Computed values

## Ba2Pd7Hg3O14 in C2/m, Sn substituting for Pd (site 4 of 4), 1 in 7
WC results
density of states within about 0.4 eV of the Fermi level: 0.224 states/eV per atom

## Mo2Se3Te in P3m1, Sb_{Se} defect (site 3 of 3), doped at 1 in 12, biaxially strained by -1.5% in the (0001) plane
r2SCAN+D3(BJ) results
remark: doubtful: it includes the strain energy of another functional's geometry
substitution energy: 2.08 eV

## KInS2 (11-20) in R-3m, t_film = 5.9 Å
r2SCAN meta-GGA results
mean distance to the nearest neighbour: 2.663 Å
distance between the film's outermost nuclei: 4.713 Å
shortest distance between two atoms: 2.407 Å

## HfZrN2 in P4/mmm, H_{N} defect (next to 2 Hf and 4 Zr), substituted fraction x = 1/16
r2SCAN meta-GGA results
remark: doubtful
substitution energy: 2.95 eV

## CoNiCuAl3 in Amm2, (010) surface, 8.2 Å film
GGA-PBEsol results
density of states within about 0.2 eV of the Fermi level: 0.486 states/eV per atom

## C54 titanium disilicide, Mo_{Ti} defect, substituted fraction x = 1/12
optB88-vdW results
density of states within about 0.4 eV of the Fermi level: 0.336 states/eV per atom

## ZrTi2N3 (110) in I4/mmm, t_film = 6.5 Å
MACE-MPA-0 (machine-learned potential) results
surface energy: 1.35 J/m2

## CoCu (10-10) in P-3m1, t_film = 6.4 Å
GGA-PBEsol results
mean distance to the nearest neighbour: 2.410 Å
distance between the film's outermost nuclei: 4.875 Å
shortest distance between two atoms: 2.350 Å

## WMoSe3Te in C2/m, sheet, 1 layer
MACE-MPA-0+D3(BJ) (machine-learned potential) results
energy of formation: -0.43 eV/atom

## Pb2Sn2S3Se in R3m, As substituting for S (next to 6 Sn), 1 in 12
r2SCAN meta-GGA results
lattice constant a: 4.186 Å
lattice constant c: 41.40 Å
mean distance from the doped site to its 6 nearest neighbours: 2.892 Å
change in volume per atom: -1.280 %

## TiVGe2Si2 in F222, neutral v_{Ge} defect, 36-atom simulation cell
GGA-PBEsol results
density of states within about 0.4 eV of the Fermi level: 0.435 states/eV per atom

## HfTiSi2, thin film exposing the (010) face, thickness t ≈ 10 Å (ordered-cell indices), Ta substitution at the outermost Hf sites
GGA-PBE results
work function: 4.27 eV

## InAlAsSb in R3m, P substituting for As, 1 in 7
PET-OMat-S (machine-learned potential) results
substitution energy: 0.06 eV

## C (carbon) in R-3m, 2D form, N = 5 layers
HSE06 hybrid DFT results
remark: doubtful
work function: 4.35 eV
observed: C (graphene monolayer, P63/mmc): work function = 4.4 eV (monolayer, UPS)

## Hf2InN3 in Immm
r2SCAN meta-GGA results
density of states within about 0.4 eV of the Fermi level: 0.284 states/eV per atom

## Al3P2As in Pmn2_1
DFT-LDA results
hole mass (harmonic mean over directions): 0.396 m_e

## Y3InO6 in Pc
r2SCAN meta-GGA results
volume: 13.6 Å³/atom

## Ti3CoPd2Ge3 in Amm2
PET-OMat-S (machine-learned potential) results
volume: 15.2 Å³/atom

## rock-salt zinc(II) oxide (001) in Fm-3m, t_film = 14.9 Å
PW91 results
remark: doubtful: it includes the strain energy of another functional's geometry
surface energy: 0.53 J/m2

## ZrTi3O8 in Cm, neutral V_{Ti} defect (site 2 of 3), pure-element reservoirs, 36-atom supercell
GGA-PBEsol results
defect formation energy: 15.77 eV

## CuPt-ordered Ga2AsSb in R3m, Se_{As} defect, substituted fraction x = 1/7
GGA-PBEsol results
lattice constant a: 4.205 Å
lattice constant c: 20.38 Å
mean distance from the doped site to its 4 nearest neighbours: 2.612 Å
change in volume per atom: 1.373 %

## Sc2CSe (11-20) in R3m, t_film = 9.5 Å
GGA-PBE results
mean distance to the nearest neighbour: 2.215 Å
distance between the film's outermost nuclei: 8.579 Å
shortest distance between two atoms: 1.984 Å

## CoSi2 (cobalt disilicide), thin film exposing the (110) face, thickness ≈ 8 Å, Cu substituted for the outermost Si
GGA-PBEsol results
work function: 4.72 eV

## antifluorite Mg2Ge in Fm-3m, Sb substituting for Ge, 1 in 8
DFT-LDA results
calculated gap between filled and empty levels: 0.000 eV
calculated widest gap near the Fermi level: 0.274 eV
observed: undoped Mg2Ge (cubic, Fm-3m): band gap = 0.55 eV

## LiFe6Ge4 in R-3m, (0001) surface, 6.4 Å film
GGA-PBEsol results
work function: 4.91 eV

## Ga2SeS in P6_3mc, 2D form, 1 monolayer
HSE06@PBE results
remark: doubtful
ionization energy: 6.36 eV

## Sr2Ni2SiGe in Pmm2
r2SCAN meta-GGA results
density of states within about 0.4 eV of the Fermi level: 0.786 states/eV per atom

## YN (yttrium mononitride) in Fm-3m, (001) slab, t_film = 12.1 Å
SevenNet-0 (machine-learned potential) results
surface energy: 0.89 J/m2

## CaSeO4 in I41/a, (001) surface, 8.7 Å film
GGA-PBEsol results
ionization energy: 7.60 eV

## MoVS2Se2 in P-6m2, neutral v_{V} defect, pure-element reservoirs, 24-atom supercell
r2SCAN meta-GGA results
remark: doubtful: it includes the strain energy of another functional's geometry
defect formation energy: 5.90 eV

## Ag2Na2OTe in Cmm2
PBE+D3(BJ) results
calculated band gap: 1.46 eV

## InSb3Te6, 2D form
GGA-PBEsol results
remark: doubtful
ionization energy: 4.88 eV